compound  symmetry  case  functional  remark  result  measured
monoclinic Sc₂GeSiO₇  C2/m, #12  C2/m atomic arrangement with 100% mixed pairs  LDA  -  calculated E_g 4.4 eV  -
trigonal Ge₁₁Sn  P3m1, #156  -  vdW-DF-cx  doubtful: it includes the strain energy of another functional's geometry  enthalpy of formation 0.0 eV atom⁻¹  -
tetragonal InCo₄Ho₇Ge₁₂  P4/m, #83  -  PBE  -  unit-cell edge length a 10.35 Å; lattice constant c 4.192 Å  a = 10.357, c = 4.154 Å (293 K, diffraction)
tetragonal Ni₆CoMn  P4/mmm, #123  -  MACE-MPA-0 (machine-learned potential)  -  atomic volume 11 Å3/atom  -
magnesium oxide  -  ε_[111] = -3%, uniaxial  rSCAN  -  electron effective mass 0.35 m_e  -
cubic Tl₃Gd  Pm3̄m, #221  -  PBE  -  atomic volume 28 Å3/atom  volume = 25.79 Å³/atom (diffraction)
Gd2CuO4  I4/mmm  -  PBEsol  -  atomic volume 13 Å3/atom  volume = 12.85 Å³/atom (diffraction)
cubic chromium  Im3̄m, #229  external pressure of 6 GPa  PBEsol  -  atomic volume 11 Å3/atom  Cr (Im-3m) at ambient pressure: volume = 11.99 Å³/atom (diffraction)
rhombohedral GaMn₃Li₂O₈  R3̄m, #166  -  SevenNet-l3i5 (machine-learned potential)  -  atomic volume 10 Å3/atom  -
SiC  F-43m  on the lattice of GeC  r²SCAN  -  bulk modulus K 121 GPa  unstrained SiC (3C, F-43m): bulk modulus = 227 GPa (Raman)
rhombohedral InNaSe₂  R3̄m, #166  -  PBE  -  calculated E_g 1.1 eV  -
trigonal ordered MoS₁.₅Te₀.₅  P3m1, #156  -  GW (G₀W₀@PBE)  -  calculated E_g 0.8 eV  -